When a neutral Li vacancy (4-fold site) in α-LiH2N [I-4] (32-atom cell, from the pure elements) is calculated with DFT-LDA (remark: doubtful: it includes the strain energy of another functional's geometry), the defect formation energy is 3.89 eV.
When SrCaC2O6 [Pmc21] is calculated with GGA-PBEsol, the CBM effective mass is 1.04 m₀.
When the (11-20) surface of InGaSb2 [P3m1] (4.5 Å film) is calculated with GGA-PBE, the VBM depth below vacuum is 5.04 eV.
When the point defect Cl_{Se} in a sheet of MoSSe (25% Cl-doped) is calculated with GGA-PBEsol (remark: doubtful: the moment doesn't fit the electron count, so bands are partly filled on this k-mesh), the net magnetic moment of the simulation cell (spin only) is 0.520 Bohr magnetons and the largest local magnetic moment (spin contribution) is 0.149 Bohr magnetons.
When monoclinic Co2AlBi [P21, no. 4] is calculated with GGA-PBE, the volume is 15.2 Å3/atom.
We ran GGA-PBE on the orthorhombic MgZn2SeTe2(010) surface [Imm2, no. 44] (film thickness 6.4 Å) (remark: doubtful: it includes the strain energy of another functional's geometry) and found that its γ_surf is 0.32 J m⁻².
When trigonal WMoN2 [P-3m1, no. 164] is calculated with GGA-PBEsol, the bulk modulus is 397 GPa.
When the scheelite-type ZrSiO4(001) surface (film thickness 10.5 Å) is calculated with GGA-PBEsol, the conduction band minimum below the vacuum level is 3.33 eV.
We ran revPBE on the rhombohedral ScZnAlO4(11-20) surface [R3m, no. 160] (film thickness 8.0 Å) and found that its conduction band minimum below the vacuum level is 2.24 eV.
As measured, MgSiO3 (Pbca) has a volume of 10.42 Å³/atom (diffraction). When rhombohedral MgSiO3 [R3c, no. 161] is calculated with MACE-MPA-0 (machine-learned potential), the volume is 8.7 Å3/atom.
When the monoclinic InGa3P4(010) surface [Cm, no. 8] (film thickness 7.8 Å) is calculated with GGA-PBEsol, the calculated band gap is 1.18 eV.
We ran GGA-PBE on the rhombohedral GaBP2(11-20) surface [R3m, no. 160] (film thickness 7.0 Å) and found that its VBM depth below vacuum is 5.28 eV.
We ran PBE0@PBE on a 2D sheet of trigonal HfSSe [P-3m1, no. 164] (3L) and found that its calculated band gap is 2.07 eV.
When the rhombohedral ZnSiN2(11-20) surface [R3m, no. 160] (film thickness 9.2 Å) is calculated with optB88-vdW, the VBM depth below vacuum is 5.48 eV.
When the point defect Va_{Ga}^0 in rhombohedral InGaS3 [R3c, no. 161] (40-site supercell, all Δμ = 0 relative to the elemental phases) is calculated with MACE-MPA-0 (machine-learned potential), the defect formation energy is 2.86 eV.
When hexagonal TaMoSe2Te2 [P-6m2, no. 187] is calculated with r²SCAN+rVV10 (remark: doubtful), the near-Fermi-level density of states (DOS, window half-width ≈ 0.4 eV) is 0.501 states/eV per atom.
We ran GGA-PBEsol on N substituting for C (site 6 of 6) in SnSi5C6 [P3m1] (1 in 24) and found that its calculated E_LUMO − E_HOMO is 0.000 eV.
When tetragonal Fe2Co3Al [P4/mmm, no. 123] is calculated with PET-OMat-S (machine-learned potential), the volume is 11.6 Å3/atom.
We ran GGA-PBEsol on the orthorhombic Ru3Ir(100) surface [Imm2, no. 44] (film thickness 6.7 Å) and found that its near-Fermi-level density of states (DOS, window half-width ≈ 0.2 eV) is 1.302 states/eV per atom.
We ran DFT-LDA on the chalcopyrite-type ZnSnSb2(110) surface (film thickness 6.6 Å) and found that its WF is 4.92 eV.
We ran BLYP on CuRu [P4/mmm] and found that its near-Fermi-level density of states (DOS, window half-width ≈ 0.4 eV) is 1.249 states/eV per atom.
When the point defect Ge_{Si}^0 (site 2 of 7) in rhombohedral Ge3Si7 [R3m, no. 160] (Si-rich case, periodic cell with 40 atoms) is calculated with GGA-PBE (remark: doubtful: it includes the strain energy of another functional's geometry), the defect formation energy is -0.01 eV.
We ran GGA-PBEsol on the point defect S_{i}^0 in monoclinic Pt3S2Se4 [C2/m, no. 12] (supercell size: 27 atoms) and found that its near-Fermi-level density of states (DOS, window half-width ≈ 0.4 eV) is 0.276 states/eV per atom.
When a neutral Ag-on-Cd antisite in LiAg2Cd [Fm-3m] (32-atom cell) is calculated with LAK, the near-Fermi-level density of states (DOS, window half-width ≈ 0.4 eV) is 0.298 states/eV per atom.
When the orthorhombic Ni2CuSn(001) surface [Cmcm, no. 63] (film thickness 6.5 Å) is calculated with GGA-PBE, the near-Fermi-level density of states (DOS, window half-width ≈ 0.2 eV) is 0.611 states/eV per atom.
When the rhombohedral Li2ClI(11-20) surface [R-3m, no. 166] (film thickness 10.0 Å) is calculated with r2SCAN meta-GGA, the conduction band minimum below the vacuum level is 1.81 eV.
We ran GGA-PBE on the orthorhombic Ta3CN2(010) surface [Amm2, no. 38] (film thickness 4.6 Å) and found that its average nearest-neighbor distance ⟨dNN⟩ is 2.029 Å, its slab thickness between the outermost nuclei is 3.516 Å and its minimum distance between any two atoms is 2.001 Å.
When the orthorhombic Ta2VC3(010) surface [Immm, no. 71] (film thickness 6.5 Å) is calculated with GGA-PBE, the WF is 3.82 eV.
We ran GGA-PBEsol on the point defect Cl_{O} in orthorhombic Fe2OSe [Cmmm, no. 65] (1/8 substitution) and found that its lattice constant a is 5.628 Å, its b lattice parameter is 5.538 Å, its unit cell dimension c is 3.459 Å, its ⟨d⟩ from the doped site to its 4 NNs is 2.248 Å and its volume change per atom is 2.253 %.
When cubic Ga4As3N [P-43m, no. 215] is calculated with GGA-PBE (remark: doubtful), the near-Fermi-level density of states (DOS, window half-width ≈ 0.4 eV) is 0.110 states/eV per atom.
When the point defect Sb_{Se} in monoclinic GeSSe [Cc, no. 9] (12.5% Sb-doped) is calculated with GGA-PBE, the net magnetic moment of the simulation cell (spin only) is 0.999 Bohr magnetons and the largest local magnetic moment (spin contribution) is 0.257 Bohr magnetons.
When RuCoSi2 [P21] is calculated with r2SCAN meta-GGA, the near-Fermi-level density of states (DOS, window half-width ≈ 0.2 eV) is 0.072 states/eV per atom, the spin polarization near the Fermi level is 41.31 % and the largest local magnetic moment (spin contribution) is 0.996 Bohr magnetons.